Simulation summary

PBE gives Ti3Fe2Si3 in P63/mcm a max. atomic spin moment m_s of 1.460 μB.
r2SCAN gives AgHgFeF6 in P-31c, #163 a max. atomic spin moment m_s of 4.260 μB.
PBE gives FeAl2O4 spinel (+2% uniaxial deformation along [110], cell otherwise fixed) a max. atomic spin moment m_s of 3.490 μB, an E_strain of 3.628 meV per atom and a σ (uniaxial, tension positive) of 6.011 GPa.
LDA gives MgCd2CuO4 in Amm2, #38 a max. atomic spin moment m_s of 0.000 μB.
PBE predicts that Cr13CoP6 in P3m1 has a max. atomic spin moment m_s of 0.000 μB.
PBE+U gives Na2Ni2O3 in P2_1/c, #14 a max. atomic spin moment m_s of 1.740 μB.
PBE predicts that MgFeCr4O8 in Imm2, #44 (+1.5% uniaxial deformation along [100], cell otherwise fixed) has a max. atomic spin moment m_s of 3.442 μB, an E_strain of 1.870 meV per atom and a σ (uniaxial, tension positive) of 4.229 GPa.
PBE+U gives GdPdPb in P6_3/mmc, #194 a max. atomic spin moment m_s of 6.950 μB.
r2SCAN gives Sr3MnO4F in Cc, #9 a max. atomic spin moment m_s of 3.530 μB.
revPBE predicts that MnFe2Al in R-3m, #166 ((11-20) in-plane biaxial strain of +2%) has a max. atomic spin moment m_s of 2.142 μB.
When unstrained MnGeO3 (R-3) is measured, the ordered moment is 4.6 μB (for Mn, 4.2 K, time-of-flight neutron powder diffraction). r2SCAN gives MnGeO3 ilmenite (uniaxial [0001] strain of -2.4%) a max. atomic spin moment m_s of 4.503 μB, an E_strain of 4.162 meV per atom and a σ (uniaxial, tension positive) of -5.154 GPa.
PBE predicts that Ba3Ni4Sn8 in C2/m, #12 has a max. atomic spin moment m_s of 0.000 μB.
r2SCAN predicts that RbNa2Ni2F7 in I4/mmm, #139 has a max. atomic spin moment m_s of 1.730 μB.
PBEsol gives Ce2YScO6 in P3m1, #156 (P = 6 GPa) a max. atomic spin moment m_s of 0.875 μB.
PBEsol predicts that CuCd2ZnO4 in Amm2, #38 has a max. atomic spin moment m_s of 0.554 μB.
PBE gives V5Cu4Ga4 in I4/m a max. atomic spin moment m_s of 0.000 μB.
rSCAN predicts that Cs4CdNi3F12 in R-3m, #166 has a max. atomic spin moment m_s of 1.745 μB.
HSEsol predicts that MnVO3 in R-3, #148 has a max. atomic spin moment m_s of 4.033 μB.
PBE+U predicts that Be15Gd6Pd8 in Fm-3m has a max. atomic spin moment m_s of 6.990 μB.
r2SCAN gives Rb2K2Ni3O6 in C2/m, #12 a max. atomic spin moment m_s of 0.500 μB.
r2SCAN gives Tl2AuCoF6 in P-1, #2 a max. atomic spin moment m_s of 2.820 μB.
LDA predicts that ZrVS4 in P-3m1 (+1% biaxial strain in the (0001) plane) has a max. atomic spin moment m_s of 1.030 μB.
PW91 gives Ba2CaIrO6 in Fm-3m (remark: not the ground state) a max. atomic spin moment m_s of 1.368 μB.
optB88-vdW gives SrFe2HfO6 in R3, #146 a max. atomic spin moment m_s of 3.731 μB.
mBJ gives MnCdTe2 in R3m, #160 (AFM stacking of FM (10-10) layers) a max. atomic spin moment m_s of 4.276 μB.
As measured, CuAlCr4S8 (F-43m) at ambient pressure has an ordered moment of 2.2 μB (for Cr, 2 K, powder neutron diffraction). PBE gives CuAlCr4S8 in F-43m, #216 (P = 6 GPa) a max. atomic spin moment m_s of 2.846 μB.
HSE06 gives CsMnCl3 in R-3m, #166 (remark: not the ground state) a max. atomic spin moment m_s of 4.567 μB.
HSE06 gives Sr2ZrRuO6 in I4/m, #87 a max. atomic spin moment m_s of 1.196 μB.
PBEsol gives InCrV2O8 in C2/m, #12 ((001) in-plane biaxial strain of -1%) a max. atomic spin moment m_s of 2.630 μB, an E_strain of 1.740 meV per atom and an average in-plane stress (tensile positive) of -1.966 GPa.
LAK gives Nb2RhCoAl4 in R-3m, #166 (P = 12 GPa) a max. atomic spin moment m_s of 1.730 μB.
r2SCAN predicts that EuSrHfZrO6 in F-43m, #216 (P = 4 GPa) has a max. atomic spin moment m_s of 6.591 μB.
PBE+U gives K4MgMn3F12 in Im-3m, #229 a max. atomic spin moment m_s of 4.670 μB.